CaMnP2O7 (P-1): calculated and measured properties

### Volume
| source | value | notes |
|---|---|---|
| r2SCAN+U | 11.84 Å³/atom | calculated |
| PBE+U | 12.4 Å³/atom | calculated |
| measured | 11.81 Å³/atom | diffraction |